Calculated properties

## CuH10C10P2O2I (C2)
r2SCAN+rVV10 results
remark: without LO-TO splitting
top optical phonon: 3552 cm⁻¹

## Sr4NiRe2O12 (R-3m)
r2SCAN+U results
remark: has imaginary modes; without LO-TO splitting
top optical phonon: 867 cm⁻¹

## Ag2PtF6 (P42/mnm)
DFT (r2SCAN) results
remark: has imaginary modes; without LO-TO splitting
top optical phonon: 569 cm⁻¹

## GeO (Pmn21)
r2SCAN+rVV10 results
remark: without LO-TO splitting
top optical phonon: 617 cm⁻¹

## Al1 Ca2 O6 Sb1 (P2_1/c)
DFT (r2SCAN) results
remark: without LO-TO splitting
top optical phonon: 782 cm⁻¹

## Ba1 Fe1 Mo2 O8 (C2/m)
r2SCAN+U results
remark: has imaginary modes; without LO-TO splitting
top optical phonon: 940 cm⁻¹

## Al2 Mg1 O6 Te1 (C2/c)
DFT (r2SCAN) results
remark: without LO-TO splitting
top optical phonon: 884 cm⁻¹

## BaSrZnS3 (Pnma)
r2SCAN+rVV10 results
remark: without LO-TO splitting
top optical phonon: 335 cm⁻¹

## Ba4Ir3TaO12 (R-3m)
DFT (r2SCAN) results
remark: without LO-TO splitting
top optical phonon: 825 cm⁻¹

## Ca1 N1 O2 Ta1 (Pmc2_1)
DFT (r2SCAN) results
remark: without LO-TO splitting
top optical phonon: 972 cm⁻¹

## Ag2 Cu1 F6 Mg1 (P2_1/c)
DFT (r2SCAN) results
remark: without LO-TO splitting
top optical phonon: 519 cm⁻¹

## Co3Al3Si4 (Im-3m)
DFT (r2SCAN) results
remark: without LO-TO splitting
top optical phonon: 417 cm⁻¹

## Ge5 Se6 (C2/m)
DFT (r2SCAN) results
remark: has imaginary modes; without LO-TO splitting
top optical phonon: 211 cm⁻¹

## C4H7InO5 (Cmcm)
r2SCAN+rVV10 results
remark: has imaginary modes; without LO-TO splitting
top optical phonon: 3843 cm⁻¹

## C2 K2 Pt1 (P-3m1)
DFT (r2SCAN) results
remark: without LO-TO splitting
top optical phonon: 1852 cm⁻¹
measured: highest zone-centre phonon = 1840 cm⁻¹ (powder, Raman)

## Suzuki-type Na6CdCl8
DFT (r2SCAN) results
remark: without LO-TO splitting
top optical phonon: 222 cm⁻¹